{"compound": "tetragonal Cu2HgSnS4", "space_group": "I-42m, #121", "system": "biaxially strained by +1.5% in the (001) plane, cell otherwise fixed", "method": "r2SCAN", "remark": "without LO-TO splitting", "maximum zone-center phonon frequency (no LO-TO splitting) [cm^-1]": 329}
{"compound": "cubic Au6BSn2", "space_group": "Fm-3m, #225", "system": "lattice parameters set to Ni6BSn2 values", "method": "HSE06", "computed energy band gap [eV]": 0.00}
{"compound": "Cu3Ti-type Cu3Sn", "system": "biaxial ε_∥ = +0.8%, (001) plane", "method": "r2SCAN", "lowest optical-branch frequency at the BZ center (negative for an imaginary mode) [cm^-1]": 95.23}
{"compound": "trigonal VW", "space_group": "P-3m1, #164", "system": "(3,3) superlattice", "method": "HSE06", "computed energy band gap [eV]": 0.00}
{"compound": "cubic TiCu2", "space_group": "Fd-3m, #227", "method": "HSE06", "computed energy band gap [eV]": 0.00}
{"compound": "rhombohedral In2Al5As4P3", "space_group": "R3m, #160", "system": "biaxial ε_∥ = -1%, (0001) plane", "method": "PBE0+SOC", "computed E_g^dir [eV]": 2.473}
{"compound": "epsilon-InSe", "system": "biaxial ε_∥ = -1.2%, (0001) plane", "method": "r²SCAN+D3(BJ)", "remark": "doubtful: two programs disagree under rev-vdW-DF2", "phonon thermal conductivity along the c-axis at 300 K [W/m-K]": 1.355, "expt.": "unstrained InSe (R3m): thermal conductivity = 0.76 W/(m K) (along c, 295 K, time-domain thermoreflectance)"}
{"compound": "monoclinic Bi4As2Se3O", "space_group": "Cm, #8", "method": "MACE-MPA-0 (machine-learned potential)", "remark": "without LO-TO splitting", "maximum zone-center phonon frequency (no LO-TO splitting) [cm^-1]": 483}
{"compound": "tetragonal Mn4GaC", "space_group": "I422, #97", "method": "SevenNet-l3i5 (machine-learned potential)", "remark": "not the ground state; doubtful: it relaxed to a cell whose proportions differ from the given one's by over 8%; without LO-TO splitting", "maximum zone-center phonon frequency (no LO-TO splitting) [cm^-1]": 388}
{"compound": "BaSrCa2S8", "space_group": "P2", "method": "PBEsol", "m_e* [m_0]": 0.61}
{"compound": "infinite-layer SrCuO2", "system": "under uniaxial strain of +3.6% in the [110] direction, other dimensions fixed", "method": "PBEsol", "bulk resistivity at room temperature [uOhm cm]": 14.7}
{"compound": "orthorhombic ordered Mg0.25Zn0.75O", "space_group": "Cmmm, #65", "system": "under uniaxial strain of -3.6% in the [100] direction, other dimensions fixed", "method": "r2SCAN", "energy relative to the unstrained structure [meV/atom]": 12.61, "axial stress under uniaxial loading (tensile positive) [GPa]": -12.48}
{"compound": "tetragonal BaCaSn", "space_group": "P4/nmm, #129", "method": "PBEsol", "lowest optical-branch frequency at the BZ center (negative for an imaginary mode) [cm^-1]": 52.99}
{"compound": "monoclinic Au3CuAg2", "space_group": "C2/m, #12", "system": "-1.5% strain applied along the [010] axis", "method": "PBEsol", "V/N [Å3/atom]": 16.0}
{"compound": "tetragonal NbSiP", "space_group": "P4/nmm, #129", "method": "HSE06", "average DOS within approximately ±0.2 eV of the Fermi level [states/eV per atom]": 0.174}
{"compound": "monoclinic In2CuGa3O6", "space_group": "C2/m, #12", "system": "biaxial ε_∥ = +3%, (001) plane", "method": "MACE-MPA-0 (machine-learned potential)", "V/N [Å3/atom]": 13.3}
{"compound": "trigonal As2O3", "space_group": "P31c, #159", "system": "under an applied pressure of 5 GPa", "method": "r2SCAN", "lowest optical-branch frequency at the BZ center (negative for an imaginary mode) [cm^-1]": 72.06, "mean high-frequency relative permittivity": 4.761, "orientationally averaged refractive index in the long-wavelength limit": 2.182, "optical birefringence (extraordinary minus ordinary)": 0.238, "expt.": "As2O3 (claudetite) at ambient pressure: refractive index = 1.92 (at 589 nm, anisotropic crystal); As2O3 (claudetite, P21/c) at ambient pressure: size of the birefringence = 0.14 (greatest minus least index)"}
{"compound": "trigonal LiSrZnF6", "space_group": "P312, #149", "system": "biaxial ε_∥ = +1.5%, (0001) plane", "method": "HISS", "computed energy band gap [eV]": 0.00}
{"compound": "cubic CaBeSi", "space_group": "F-43m, #216", "method": "HSE12s", "computed energy band gap [eV]": 0.98}
{"compound": "orthorhombic Cl", "space_group": "Cmce, #64", "method": "BLYP+D3", "computed energy band gap [eV]": 1.94}
{"compound": "GaTlF6", "space_group": "R-3", "method": "HSE06", "computed E_g^dir [eV]": 4.975}
{"compound": "RuAl2", "space_group": "Fddd", "system": "+1.5% uniaxial strain along [010], other dimensions held", "method": "LDA", "remark": "without LO-TO splitting", "maximum zone-center phonon frequency (no LO-TO splitting) [cm^-1]": 472}
{"compound": "cubic BaSrSn", "space_group": "F-43m, #216", "method": "HSE12", "m_e* [m_0]": 0.80}
{"compound": "hexagonal TaRu2", "space_group": "P63/mmc, #194", "method": "r2SCAN", "formation enthalpy [eV atom⁻¹]": -0.20}